First-principles data

According to GGA-PBEsol, Hf2S3Se in P3m1 has a calculated largest energy gap near the Fermi level of 0.467 eV and a calculated energy gap between occupied and unoccupied states of 0.467 eV.

At the revPBE level, the neutral H_i defect in Sn2GeSi5 in Pmm2 (32-atom cell) shows a calculated largest energy gap near the Fermi level of 0.233 eV and a calculated energy gap between occupied and unoccupied states of 0.000 eV.

At the GFN1-xTB (tight binding) level, the S_Se defect (site 1 of 7) in Mo3WSe7Te in P1 (1 in 14) shows a calculated largest energy gap near the Fermi level of 0.970 eV and a calculated energy gap between occupied and unoccupied states of 0.970 eV.

According to GGA-PBEsol, the neutral Nb_Al defect (site 2 of 2) in Nb3TaAl4O16 in Immm (24-atom cell) has a calculated largest energy gap near the Fermi level of 1.564 eV and a calculated energy gap between occupied and unoccupied states of 0.307 eV.

According to B3LYP, Ge3Si3N8 in Pm has a calculated largest energy gap near the Fermi level of 5.195 eV and a calculated energy gap between occupied and unoccupied states of 5.195 eV.

At the PBE+D3(BJ) level, zinc-blende AlAs in F-43m shows a calculated largest energy gap near the Fermi level of 1.493 eV and a calculated energy gap between occupied and unoccupied states of 1.493 eV. As measured, AlAs (F-43m) has a band gap of 2.16 eV.

According to PBEsol+D3, AlGa2PAs2 in Imm2 has a calculated largest energy gap near the Fermi level of 1.311 eV and a calculated energy gap between occupied and unoccupied states of 1.311 eV.

According to HSE03, the neutral O_i defect in NbLiO2 in P63/mmc (32-atom cell) has a calculated largest energy gap near the Fermi level of 1.806 eV and a calculated energy gap between occupied and unoccupied states of 1.806 eV.

At the PBE+D3(BJ) level, the Se_S defect (next to 3 Ti) in SnTiS4 in P-3m1 (1 in 16) shows a calculated largest energy gap near the Fermi level of 0.297 eV and a calculated energy gap between occupied and unoccupied states of 0.297 eV.

According to LAK, AlGaO3 in R3c has a calculated largest energy gap near the Fermi level of 5.010 eV and a calculated energy gap between occupied and unoccupied states of 5.010 eV. In the lab, AlGaO3 (alloy, R-3c) shows a band gap of 6.45 eV (film, XPS energy-loss onset).

At the AM05 level, the Ta_Nb defect (site 2 of 2) in Nb2LiNaO6 in R3 (1 in 8) shows a calculated largest energy gap near the Fermi level of 3.197 eV and a calculated energy gap between occupied and unoccupied states of 3.197 eV.

According to r2SCAN meta-GGA, the neutral Hf_Zr defect (site 1 of 2) in HfZr2SiO8 in Cmm2 (24-atom cell) has a calculated largest energy gap near the Fermi level of 3.065 eV and a calculated energy gap between occupied and unoccupied states of 3.065 eV.

According to HSE06@PBE, the neutral V_Se defect in Sb2SSeI2 in P21/m (24-atom cell) has a calculated largest energy gap near the Fermi level of 1.838 eV and a calculated energy gap between occupied and unoccupied states of 1.838 eV.

At the HSE06@PBE level, the In_Ga defect (site 2 of 5) in AlGa5N6 in Cm (1 in 20) shows a calculated largest energy gap near the Fermi level of 3.085 eV and a calculated energy gap between occupied and unoccupied states of 3.085 eV.

According to GGA-PBEsol, the neutral H_i defect in BN in P-6m2 (36-atom cell) (remark: doubtful: the moment doesn't fit the electron count, so bands are partly filled on this k-mesh) has a calculated largest energy gap near the Fermi level of 3.785 eV and a calculated energy gap between occupied and unoccupied states of 0.000 eV. Experiment gives undoped BN (P-6m2) an optical gap of 6.04 eV (deep-UV cryogenic micro-photoluminescence of the exciton).

According to PBE+D3(BJ), the neutral S_i defect in 1T-HfS2 (under -3% of biaxial strain in the (0001) plane, 27-atom cell) has a calculated largest energy gap near the Fermi level of 0.584 eV and a calculated energy gap between occupied and unoccupied states of 0.584 eV. In the lab, HfS2 (P-3m1) shows a band gap of 1.96 eV (n-type).

At the HSE06@PBE level, tetragonal GeO2 (under -0.5% of biaxial strain in the (001) plane) shows a calculated largest energy gap near the Fermi level of 3.481 eV and a calculated energy gap between occupied and unoccupied states of 3.481 eV. Experimentally, unstrained GeO2 (rutile, P42/mnm) has a band gap of 4.6 eV (single crystal, spectroscopic ellipsometry).

According to HSE06 hybrid DFT, SnSi3C4 in P3m1 has a calculated largest energy gap near the Fermi level of 1.916 eV and a calculated energy gap between occupied and unoccupied states of 1.916 eV.

At the HSE06@PBE level, Sn2RbKO3 in R-3m shows a calculated largest energy gap near the Fermi level of 1.746 eV and a calculated energy gap between occupied and unoccupied states of 1.746 eV.

According to HSE06@PBE, a neutral Te vacancy (next to 2 Bi and 1 Sb) in a sheet of BiSbSeTe2 (20-atom cell) has a calculated largest energy gap near the Fermi level of 0.743 eV and a calculated energy gap between occupied and unoccupied states of 0.743 eV.

At the DFT-LDA level, a neutral As vacancy in chalcopyrite BeSiAs2 in I-42d (32-atom cell) shows a calculated largest energy gap near the Fermi level of 0.380 eV and a calculated energy gap between occupied and unoccupied states of 0.000 eV.

According to GGA-PBE, Si6C5Ge in R3 has a calculated largest energy gap near the Fermi level of 1.499 eV and a calculated energy gap between occupied and unoccupied states of 1.499 eV.

At the DFT-LDA level, M'-type TaYO4 shows a calculated largest energy gap near the Fermi level of 3.814 eV and a calculated energy gap between occupied and unoccupied states of 3.814 eV. When it is measured, the optical gap is 5.1 eV (at an unstated temperature, from absorption and luminescence, on a powder).

According to HSE06 hybrid DFT, Ag substituting for Mg (site 3 of 3) in Mg3ZnF8 in Pmmm (1 in 9) has a calculated largest energy gap near the Fermi level of 3.794 eV, a calculated energy gap between occupied and unoccupied states of 2.251 eV, a total spin moment per cell of 1 Bohr magnetons and a max. atomic spin moment m_s of 0.689 Bohr magnetons.

At the GGA-PBEsol level, the neutral V_Si defect in GeSiO4 in P21/c (36-atom cell) (remark: doubtful: the moment doesn't fit the electron count, so bands are partly filled on this k-mesh) shows a calculated largest energy gap near the Fermi level of 2.802 eV and a calculated energy gap between occupied and unoccupied states of 0.000 eV.

At the HSE06+D3(BJ) level, Ti2N2ClBr in Pmm2 shows a calculated largest energy gap near the Fermi level of 1.605 eV and a calculated energy gap between occupied and unoccupied states of 1.605 eV.

According to HSE06 hybrid DFT, ZrHf3O8 in P-42m has a calculated largest energy gap near the Fermi level of 6.061 eV and a calculated energy gap between occupied and unoccupied states of 6.061 eV.

According to DFT-LDA, the neutral Al_i defect in Ga2AlLi3S3Se3 in Cm (36-atom cell) has a calculated largest energy gap near the Fermi level of 0.298 eV and a calculated energy gap between occupied and unoccupied states of 0.000 eV.

At the PBE0 level, the Bi_Sn defect in SnSiC2 in P63mc (25% Bi) (remark: doubtful) shows a calculated largest energy gap near the Fermi level of 1.589 eV.

At the HSE03 level, Cs3RbF4 in Pm-3m shows a calculated largest energy gap near the Fermi level of 6.891 eV and a calculated energy gap between occupied and unoccupied states of 6.891 eV.

According to DFT-LDA, a neutral Se vacancy in NaCuSe in P4/nmm (24-atom cell) has a calculated largest energy gap near the Fermi level of 0.927 eV and a calculated energy gap between occupied and unoccupied states of 0.927 eV.

According to r2SCAN meta-GGA, a neutral Sb vacancy (next to 4 Ga) in Ga2AlSb3 in I-4m2 (under -1% of biaxial strain in the (001) plane, 30-atom cell) has a calculated largest energy gap near the Fermi level of 0.486 eV and a calculated energy gap between occupied and unoccupied states of 0.000 eV.